Simulation summary

Calculations on RuVO4 (P21/c) (-2% biaxial strain in the (001) plane) with PBEsol yield a maximum distance from Ru to its first-shell neighbors of 1.989 Å and a (001) out-of-plane strain of 1.908 %.
Calculations on Ge$_4$S$_3$Se (R-3m, #166) (at 1.5 GPa) with PET-OMAD-S (machine-learned potential) yield a mean atomic volume of 19.2 Å³/atom.
With PBE, we obtain for a nanosheet of WMoSe$_4$ a frequency of the lowest Γ-point optical mode (negative values denote imaginary frequencies) of 100.1 cm⁻¹.
Calculations on Hf$_2$ZrTi$_2$O$_{10}$ (R3m, #160) with PET-OMat-S (machine-learned potential) (remark: without LO-TO splitting) yield a highest Γ-point phonon frequency of 615 cm⁻¹.
With B3LYP, we obtain for SnGeTe$_2$ (R-3m, #166) (+2.25% shear strain between [1-100] and [0001]) a calculated min. direct gap of 0.815 eV.
In the lab, MnCr2O4 (Fd-3m) shows a band gap of 2.5 eV (single crystal, 10 K, optical conductivity onset from reflectivity). Calculations on MnCr$_2$O$_4$ (F-43m, #216) with HSE06 yield a calculated band gap of 3.71 eV.
Calculations on SiSn (P3m1, #156) with MACE-MPA-0 (machine-learned potential) yield a mean atomic volume of 27.4 Å³/atom.
As measured, HfSiO4 (hafnon (zircon structure), I41/amd) has a formation enthalpy of -2050.6 kJ/mol (298 K, drop solution calorimetry). Calculations on HfSiO$_4$ (R-3m, #166) with PBE yield a ΔE$_f$ of -3.09 eV/atom.
Calculations on CrSi (P6$_3$/mmc, #194) (spins ferromagnetic) with r2SCAN yield a mean density of states in a window of roughly ±0.4 eV centred on E$_F$ of 0.503 states/eV per atom, a DOS spin polarization near E$_F$ of 32.42 % and a maximum site-projected spin moment of 2.354 μ_B.
Calculations on KAg$_3$Se$_2$ (C2/m, #12) with revPBE+D3(BJ) (remark: doubtful: the gap is so narrow that the bands may be crossed or inverted) yield a calculated min. direct gap of 0.178 eV.
With HSEsol, we obtain for NaZnAs (P4/nmm, #129) (on the lattice of NaZnSb) a calculated band gap of 0.68 eV.
With PBE+D3(BJ), we obtain for Sn$_7$ZnO$_8$ (Pmm2, #25) (-1% biaxial strain in the (001) plane) a mean atomic volume of 17.2 Å³/atom.
Calculations on ScPS$_2$Te$_2$ (C2, #5) with PET-OMAD-S+D3(BJ) (machine-learned potential) yield a ΔE$_f$ of -0.59 eV/atom.
With PBE, we obtain for NbW2Mo2 (Cm) a mean atomic volume of 16.3 Å³/atom.
Calculations on MgSn$_2$ZnO$_4$ (P4mm, #99) with PBE+D3(BJ) yield a calculated min. direct gap of 1.416 eV.
With rev-vdW-DF2, we obtain for MnP-type FeAs (Pnma, #62) a magnetic moment of 0.00 μB per atom.
Calculations on a nanosheet of SnS$_2$ (+0.75% biaxial strain in its plane) with PBE (remark: without LO-TO splitting) yield a highest Γ-point phonon frequency of 340 cm⁻¹.
Calculations on BaNi$_2$Al$_2$O$_7$ (P-1, #2) with PBE+U yield a cell parameter a of 5.705 Å, a cell parameter along the b axis of 8.223 Å and a lattice parameter c of 8.231 Å.
Measurements on unstrained WO3 (P21/c) find a smallest direct gap of 3.5 eV (direct optical gap, photoelectrochemical). With B3LYP, we obtain for WO3 (Pm-3m) (-2% uniaxial strain along [110]) a calculated min. direct gap of 2.985 eV.
With PET-OMAD-S (machine-learned potential), we obtain for InPt2 (Fd-3m) a G$_H$ of 35.25 GPa, a Young's modulus E in the Hill approximation of 98.70 GPa, an elastic tensor component C$_{11}$ of 185.3 GPa, an elastic tensor component C$_{12}$ of 154.2 GPa, an elastic tensor component C$_{44}$ of 60.42 GPa and a Poisson's ratio ν$_H$ in the Hill approximation of 0.400.
Calculations on Nb$_4$TiN$_5$ (I4/mmm, #139) (-0.5% biaxial strain in the (100) plane) with SevenNet-l3i5 (machine-learned potential) yield a mean atomic volume of 10.8 Å³/atom.
Calculations on ZrSi$_3$O$_8$ (Immm, #71) with r2SCAN yield a calculated min. direct gap of 3.770 eV.
Calculations on Ag$_2$InSn (P4/mmm, #123) with PET-OMat-S (machine-learned potential) yield a ΔE$_f$ of 0.03 eV/atom.
With PET-OMAD-S (machine-learned potential), we obtain for AlGa$_3$P$_4$ (P-43m, #215) (-1.5% biaxial strain in the (001) plane) a frequency of the lowest Γ-point optical mode (negative values denote imaginary frequencies) of 83.57 cm⁻¹.